Computed values

formula & space group & system & theory & volume [Å³ per atom] & expt. \\
\hline
WVP$_2$ & P-3m1 & - & SevenNet-l3i5 (machine-learned potential) & 13.9 & - \\
In$_3$MgBa & I-4m2 & - & AM05 & 28.7 & - \\
SnNiPdTi & F-43m & - & r2SCAN+rVV10 & 15.2 & - \\
In4Al3As2Sb5 & R3m & - & PBEsol & 30.3 & - \\
Li$_3$Cl$_2$At & Imm2 & - & optB88-vdW & 25.0 & - \\
hcp cobalt metal & P6$_3$/mmc & - & r2SCAN & 10.6 & volume = 11.07 Å³/atom (diffraction) \\
ThCaRb$_2$O$_4$ & P2/m & - & PBEsol & 18.1 & - \\
CdSiAsN & I2$_1$2$_1$2$_1$ & - & PET-OMat-S (machine-learned potential) & 18.2 & - \\
AlY$_2$Si$_2$ & Immm & under biaxial strain of +1% in the (001) plane & LDA & 19.6 & unstrained AlY2Si2 (Immm): volume = 20.17 Å³/atom (diffraction) \\
Al$_3$InN$_4$ & Pm & - & r2SCAN & 11.6 & - \\
BiCdSrNa & F-43m & - & HSEsol & 30.1 & - \\
Ti$_3$TaC$_2$Si$_2$ & Pmm2 & - & HISS & 13.6 & - \\